DFT results

formula; symmetry; case; theory; remark; maximum zone-center phonon frequency (no LO-TO splitting) [cm⁻¹]; experimental value
CsKPdSi₂; P-6m2; -; MACE-MPA-0 (machine-learned potential); without LO-TO splitting; 594; -
Sr2Hf3O8; C2/m; at 4.5 GPa; r2SCAN; without LO-TO splitting; 683; -
ordered Al₀.₅Ga₀.₅Co; Fm-3m; -; SOGGA; without LO-TO splitting; 351; -
Nb3Se; Pm-3n; -; LDA; without LO-TO splitting; 297; -
InGaAl4N6; Cm; -; PBEsol; without LO-TO splitting; 762; -
MgSiO₃; R32; -; r2SCAN; without LO-TO splitting; 843; MgSiO3 (R-3): highest zone-centre phonon = 802 cm⁻¹ (powder, 293 K, Raman spectroscopy)
NaSr₂InI₂Br₄; P1; under an applied pressure of 0.5 GPa; PBEsol; without LO-TO splitting; 154; -
CsKLi₂ZrTe₄; P2; -; PET-OMAD-S (machine-learned potential); without LO-TO splitting; 360; -